Compound	Symmetry	System	Method	Remark	Highest zone-center phonon frequency [cm⁻¹]	expt.
Sn3S2Se4	P3m1	+1% uniaxial strain along [0001]	r2SCAN+D3(BJ)	without LO-TO splitting	325	-
TaVIr₂O₈	Immm, no. 71	-0.5% (001) biaxial strain	PET-OMat-S (machine-learned potential)	without LO-TO splitting	804	-
CdHg3Te4	I-42m	at 1 GPa	CHGNet 0.3.0 (machine-learned potential)	without LO-TO splitting	117	-
Ca₂VAsO₇	Cm, no. 8	+1% strain along the [100] axis, no transverse cell relaxation	GGA-PBEsol	without LO-TO splitting	907	-
AlHf₄N₄	I4/m, no. 87	keeping the ScHf₄N₄ lattice	r²SCAN	without LO-TO splitting	507	-
Zr₂AgAl	P4/mmm, no. 123	uniaxial strain ε = +1.5% along [110]	GGA-PBEsol	without LO-TO splitting	300	-
LaAs₂P	Pm, no. 6	-	PET-OMat-S (machine-learned potential)	without LO-TO splitting	322	-
Sn₂GeS₅Se	P3m1, no. 156	-	rVV10	without LO-TO splitting	336	-
Fr₂CuAgTiS₄	C222, no. 21	-	PET-MAD-S 1.6+D3(BJ) (machine-learned potential)	without LO-TO splitting	397	-
Y₃RuZn₂	P4/mmm, no. 123	-	HSE06	without LO-TO splitting	200	-
L12 MnNi₃	Pm3̄m, no. 221	uniaxial strain ε = -1% along [110]	GGA-PBEsol	without LO-TO splitting	306	-
GaAlNP	P3m1	-	PET-OMAD-S (machine-learned potential)	without LO-TO splitting	704	-
CdCN2	R-3m	+1.2% shear strain between [11-20] and [1-100]	r²SCAN	without LO-TO splitting	2043	-
Hf₂Au₃Zn	P4mm, no. 99	-	MACE-MPA-0 (machine-learned potential)	without LO-TO splitting	164	-
rutile SnO₂	-	+1.5% biaxial strain in (100), no Poisson relaxation	PET-MAD-S 1.6 (machine-learned potential)	without LO-TO splitting	726	unstrained SnO2 (rutile, P42/mnm): highest zone-centre phonon 779.2 cm⁻¹ (powder, Raman)
BaSnF6	Fm-3m	+1.6% biaxial strain in the (001) plane	GGA-PBEsol	without LO-TO splitting	567	-
Ni2CuAl3	Cmmm	at 10 GPa	EAM (force field)	without LO-TO splitting	361	-
wurtzite ZnS	-	under 2 GPa	GGA-PBEsol	without LO-TO splitting	349	ZnS (F-43m) at ambient pressure: highest zone-centre phonon 277 cm⁻¹ (Raman scattering at room temperature)
FeS	P4/nmm, no. 129	uniaxial strain ε = +1% along [100]	LDA	without LO-TO splitting	435	-
ordered Hf₀.₅Zr₀.₅GeO₄	I4̄m2, no. 119	-	r²SCAN	without LO-TO splitting	915	-
In₃Ga₂Al₂As₇	R3m, no. 160	-	GGA-PBEsol	without LO-TO splitting	367	-
BI₃	P6₃/m, no. 176	under 2 GPa	HSE06+D3	without LO-TO splitting	717	-
ordered SnS₁.₇₅Se₀.₂₅	R3m, no. 160	under 6 GPa	r²SCAN	without LO-TO splitting	341	-
PdGa	Pm3̄m, no. 221	-	AM05	without LO-TO splitting	160	-
ordered CuIn₀.₅Al₀.₅Te₂	I4̄, no. 82	-	PET-OMat-S+D3(BJ) (machine-learned potential)	without LO-TO splitting	305	-
YNi2Si2	I4/mmm	-	PET-OMAD-S (machine-learned potential)	without LO-TO splitting	382	-
ordered Sn₀.₅Ge₀.₅O₂	Cmmm, no. 65	-	GGA-PBEsol	without LO-TO splitting	774	-
CuSi₂P₃	Imm2, no. 44	under 12 GPa	r²SCAN	without LO-TO splitting	589	-
beta′-MoO₃	-	-1% (001) biaxial strain	GGA-PBEsol	without LO-TO splitting	1017	unstrained MoO3 (Pnma): highest zone-centre phonon 1004 cm⁻¹ (298 K, b_u Mo-O stretch, infrared)
CoFeO₃	R3c, no. 161	keeping the TiFeO₃ lattice	GGA-PBEsol	without LO-TO splitting	505	-
Nb	Fddd	+1.5% biaxial strain in the (010) plane, other dimensions held	r²SCAN	without LO-TO splitting	210	-
HfZrCo₂Zn	Imm2, no. 44	uniaxial strain ε = +0.75% along [010]	GGA-PBEsol	without LO-TO splitting	263	-